Simulation summary

| crystal | symmetry | method | volume [Å³ per atom] | measured |
|---|---|---|---|---|
| trigonal K$_{2}$HfSe$_{3}$ | #162 | r2SCAN+rVV10 | 28.3 | - |
| rhombohedral SrGa$_{2}$As$_{2}$ | #166 | DFT (r2SCAN) | 24.4 | - |
| orthorhombic CsTaMoO$_{6}$ | #46 | DFT (r2SCAN) | 15.8 | - |
| hexagonal Ba$_{2}$AsCl | #194 | r2SCAN+rVV10 | 36.4 | - |
| hexagonal CaCuAl | #187 | DFT (PBEsol) | 20.6 | - |
| cubic SrF2 | Fm-3m | DFT (r2SCAN) | 16.1 | volume = 16.26 Å³/atom (diffraction) |
| orthorhombic InSnO$_{3}$F | #38 | r2SCAN+rVV10 | 12.8 | - |
| tetragonal Pb$_{2}$FeVO$_{6}$ | #107 | r2SCAN+U | 13.2 | - |